{"formula": "alpha-LiH₂N", "experiment": "formation enthalpy -179.5 kJ/mol, or -0.4651 eV/atom (single crystal, 298 K)", "xc": "DFT-r2SCAN", "remark": "doubtful: it includes the strain energy of another functional's geometry", "formation energy [eV atom⁻¹]": -0.58}
{"formula": "PdHg", "sg": "P4/mmm", "case": "lattice parameters set to PdZn values", "xc": "DFT-PBEsol", "ρ_0λ within the basal plane [10⁻¹⁶ Ω m²]": 10.09, "ρ × λ parallel to the c axis [10⁻¹⁶ Ω m²]": 7.777}
{"formula": "NbTi₄N₅", "sg": "R-3m", "xc": "r2SCAN+SOC", "calculated bandgap energy [eV]": 0.00}
{"formula": "Na₂PO₈Cl", "sg": "P3", "case": "[0001] axis strained uniaxially by -3%", "xc": "DFT-PBEsol", "volume [Å³ per atom]": 26.1}
{"formula": "ordered Sn₀.₂₅Si₀.₇₅", "sg": "P3m1", "xc": "PET-MAD-S 1.6 (machine-learned potential)", "bulk modulus K [GPa]": 72}
{"formula": "Mn2AsBr", "sg": "P3m1", "xc": "rVV10", "Fermi-level density of states [states/eV per atom]": 0.407, "mean carrier speed at the Fermi energy [10⁵ m/s]": 1.317}
{"formula": "BiSbTe₃", "sg": "Pmc2₁", "case": "under biaxial strain of -0.8% in the (001) plane", "xc": "PBE+D3(BJ)", "distance from Sb to its farthest first-shell neighbor [angstrom]": 3.228, "relative change in the (001) interplanar spacing [%]": 0.992}
{"formula": "ordered Hf₀.₅Ti₀.₅O₂", "sg": "P-4m2", "case": "at p = 6 GPa", "xc": "DFT (LDA)", "remark": "doubtful", "directionally averaged hole effective mass (harmonic mean) [mₑ]": 1.436}
{"formula": "KNaSi7", "sg": "P3m1", "xc": "r2SCAN+SOC", "remark": "doubtful: it includes the strain energy of another functional's geometry", "formation energy [eV atom⁻¹]": 0.26}
{"formula": "Sr₅Rh₁₀Ni₄B₁₀", "sg": "Fmmm", "xc": "DFT-PBE", "formation energy [eV atom⁻¹]": -0.44}
{"formula": "AlB₃N₂P₂", "sg": "Pmm2", "xc": "HSE06@PBE", "calculated bandgap energy [eV]": 1.12}
{"formula": "BaCaMg₄As₄", "sg": "P2/m", "case": "under biaxial strain of -1.6% in the (001) plane", "xc": "HSE06@PBE", "calculated direct band gap [eV]": 1.839}
{"formula": "Sr₄ZrTi₃O₁₂", "sg": "Pmmm", "case": "at p = 4 GPa", "xc": "DFT-r2SCAN", "average electron effective mass [mₑ]": 0.65}
{"formula": "In2GaSb2As", "sg": "P3m1", "xc": "PET-OMat-S (machine-learned potential)", "volume [Å³ per atom]": 32.2}
{"formula": "Al₇P₂As₅", "sg": "R3m", "xc": "DFT-PBE", "formation energy [eV atom⁻¹]": -0.52}
{"formula": "LiAsBr₄", "sg": "C2/m", "xc": "PBE+D3(BJ)", "polycrystalline shear modulus in the Voigt-Reuss-Hill approximation [GPa]": 9.81, "Hill-averaged Young's modulus [GPa]": 24.70, "ν_VRH": 0.259}
{"formula": "2H-gallium phosphide", "experiment": "GaP (F-43m): electron mass 0.25 m_e (n-type, cyclotron mass, B along [100], pulsed-field cyclotron resonance)", "xc": "DFT-PBE", "average electron effective mass [mₑ]": 0.18}
{"formula": "Zn₂Cd₃Sn₃O₈", "sg": "P4mm", "xc": "r2SCAN+rVV10", "density of states N(E) averaged over approximately E_F ± 0.4 eV [states/eV per atom]": 0.172}
{"formula": "ScCo₃B₂", "sg": "P6/mmm", "experiment": "volume 10.27 Å³/atom (diffraction)", "xc": "PET-OMat-S (machine-learned potential)", "volume [Å³ per atom]": 10.2}
{"formula": "Sr₂ZnBi₂", "sg": "Ibam", "case": "[001] axis strained uniaxially by +2.4%", "xc": "DFT-PBE", "volume [Å³ per atom]": 34.9}
{"formula": "Ge₈SiC", "sg": "Imm2", "xc": "DFT-PBE", "volume [Å³ per atom]": 20.9}
{"formula": "moissanite-6H (silicon carbide)", "experiment": "SiC (cubic, F-43m): smallest direct gap 6.0 eV (300 K)", "xc": "HSE06@PBE", "calculated direct band gap [eV]": 4.159}
{"formula": "BeAl2O4", "sg": "Pnma", "experiment": "volume 8.16 Å³/atom (diffraction)", "xc": "DFT-PBE", "volume [Å³ per atom]": 8.4}
{"formula": "cadmium metastannate (CdSnO₃)", "sg": "C2/m", "xc": "TPSS", "average electron effective mass [mₑ]": 0.20}